Calculated properties

At the DFT (PBEsol) level, Sc2InN3 [C2/m] (+4.5% shear strain between [001] and [010]) shows a strain energy Es of 11.06 meV per atom and a tangential stress of 6.751 GPa.
According to MACE-MPA-0+D3(BJ) (machine-learned potential), O4SiSn [C2, #5] has a wavenumber of the lowest-lying optical phonon at the Brillouin zone centre (negative if imaginary) of -36.33 cm⁻¹.
At the DFT (PBEsol) level, ErSi2 [P6/mmm] shows a V/N of 18 Å³/atom.
According to DFT (PBE), CdHg5Te6 [C2] (+3% biaxial strain in the (001) plane) has a direction-averaged hole mass mh (harmonic mean) of 0.663 m_0, a strain energy Es of 4.838 meV per atom and an average in-plane normal stress (+ tensile, − compressive) of 0.708 GPa.
At the PET-OMat-S (machine-learned potential) level, cubic STO [Pm-3m, #221] (+3% isotropic strain within the (001) plane) shows a strain energy Es of 21.70 meV per atom and an average in-plane normal stress (+ tensile, − compressive) of 8.880 GPa.
According to r2SCAN meta-GGA, CrF10In2Rb [Pmma, #51] has a magnetic moment per atom of 0.0 μ_B/atom.
According to DFT (PBEsol), akimotoite (magnesium metasilicate) (-1.5% isotropic strain within the (0001) plane) (remark: without LO-TO splitting) has a top zone-centre optical mode of 797 cm⁻¹. Experimentally, unstrained MgSiO3 (R-3) has a highest zone-centre phonon of 802 cm⁻¹ (powder, 293 K, Raman spectroscopy).
According to DFT (PBEsol), Al2InO6Sc [R3, #146] (-2% isotropic strain within the (10-10) plane) has a c of 12.99 angstrom, a volumetric mass density of 5.282 g/cm3, a mean nearest-neighbour (NN) spacing of 1.907 angstrom, a distance from oxygen to the closest atom in its first coordination shell of 1.852 angstrom, a distance from oxygen to the furthest atom in its first coordination sphere of 2.318 angstrom and a perpendicular strain ε⊥ along the (10-10) normal of 1.489 %.
At the DFT-LDA level, hcp Ir [P63/mmc] shows a density of states N(E) averaged over approximately EF ± 0.2 eV of 1.225 states/eV per atom.
According to DFT (PBEsol), CNbSiTa [R3m, #160] has a V/N of 14 Å³/atom.
According to SevenNet-l3i5 (machine-learned potential), Pr3CdC [Pm-3m] has a longitudinal acoustic velocity (polycrystalline average) of 4.125 km s⁻¹, a polycrystalline shear wave velocity of 2.151 km s⁻¹ and an elastic Debye temperature θD of 236.9 K.
According to SevenNet-l3i5 (machine-learned potential), TiRu3O8 [P2/m] has a ΔEf of -1.5 eV atom⁻¹.
According to SevenNet-0 (machine-learned potential), CdLaLiSb2 [Pmmm, #47] (at 5 gigapascals) has a V/N of 24 Å³/atom.
According to SevenNet-l3i5 (machine-learned potential), strontium aluminum niobate [P4/mmm, #123] has a ΔEf of -2.9 eV atom⁻¹.
At the rigid-ion Morse (force field) level, delafossite cuprous aluminate [R-3m, #166] shows a V/N of 10 Å³/atom. In experiments on CuAlO2 (R-3m), the volume is 10.04 Å³/atom (diffraction).
According to DFT (PBE), hexagonal cadmium telluride has a Hill shear modulus of 13.81 GPa, a modulus of elasticity (Hill average) of 36.84 GPa, a C11 of 56.75 GPa, a C12 of 29.88 GPa and a C13 of 23.70 GPa. In the lab, CdTe (F-43m) shows a shear modulus of 13.9 GPa (polycrystal). In the lab, CdTe (zincblende, F-43m) shows a Young's modulus of 37 GPa.
According to LAK, N3NbV2 [P-6m2, #187] (constrained to the Ta2NbN3 lattice) (remark: doubtful) has a density of states N(E) averaged over approximately EF ± 0.2 eV of 0.095 states/eV per atom.
According to PET-OMat-S (machine-learned potential), ThIn4C4 [I4/m] has a Hill shear modulus of 40.69 GPa, a modulus of elasticity (Hill average) of 108.7 GPa, a C11 of 180.1 GPa, a C12 of 108.2 GPa, a C13 of 37.03 GPa and a C33 of 266.8 GPa.
According to LAK, Nb3O8Ta [C222, #21] (at 4 gigapascals) (remark: doubtful: the average over energy may be far from the value at the Fermi level itself, and can even change the other way) has a density of states N(E) averaged over approximately EF ± 0.4 eV of 0.159 states/eV per atom.
According to PET-OMAD-S (machine-learned potential), InN4Sc3 [R-3m, #166] (at 5 gigapascals) has a V/N of 11 Å³/atom.
According to r2SCAN meta-GGA, CdTe4Zn3 [Amm2, #38] has a direction-averaged hole mass mh (harmonic mean) of 0.223 m_0.
At the DFT (PBEsol) level, Ni2O6RuSc [R3, #146] (constrained to the ScRuFe2O6 lattice) shows a max. atomic spin moment ms of 1.396 Bohr magnetons.
According to PBE+D3(BJ), TiReS2Se2 [P3m1] has a volumetric mass density of 6.667 g/cm3, a mean nearest-neighbour (NN) spacing of 2.446 angstrom, a lattice parameter along the a axis of 3.321 angstrom, a c of 23.79 angstrom and an average nearest-neighbor distance at the 6-coordinate Ti site of 2.480 angstrom.
According to DFT (PBE), SrBaHf2O6 [P4/mmm] (remark: doubtful) has a calculated minimum vertical band gap of 3.922 eV.
At the DFT (PBEsol) level, CeRu2Si2 [I4/mmm, #139] (-1.5% isotropic strain within the (001) plane) (remark: without LO-TO splitting) shows a top zone-centre optical mode of 406 cm⁻¹.
According to DFT (PBEsol), delta-niobium mononitride has a density of states N(E) averaged over approximately EF ± 0.2 eV of 0.479 states/eV per atom, a Hill shear modulus of 136.9 GPa, a modulus of elasticity (Hill average) of 361.6 GPa, a C11 of 714.9 GPa, a C12 of 146.4 GPa and a C44 of 79.94 GPa. In experiments on it, the shear modulus is 165 GPa (Voigt average of elastic constants measured by neutron scattering), the Young's modulus is 400 GPa (sound velocity), the C11 is 608 GPa (295 K, neutron scattering), the C12 is 134 GPa (295 K, neutron scattering) and the C44 is 117 GPa (295 K, neutron scattering).
At the GLLB-SC level, HgS2Zn [Cm, #8] (+0.8% isotropic strain within the (001) plane) shows a direction-averaged hole mass mh (harmonic mean) of 0.298 m_0.
According to DFT (PBE), CuO2Tl [P4/mmm, #123] (at 12 gigapascals) has a density of states N(E) averaged over approximately EF ± 0.2 eV of 0.321 states/eV per atom and a Fermi-surface average of vF of 5.498 10⁵ m/s.
At the PBE+U level, BaCuNiF7 [C2] shows a V/N of 13 Å³/atom.
According to PET-OMat-S (machine-learned potential), MnZr3 [P4/mmm, #123] has a V/N of 20 Å³/atom.
At the HSE06@PBE level, MoO6W [P4mm, #99] shows a calculated minimum vertical band gap of 1.815 eV.
At the DFT-LDA level, STe4Zn5 [R3m, #160] shows a V/N of 26 Å³/atom.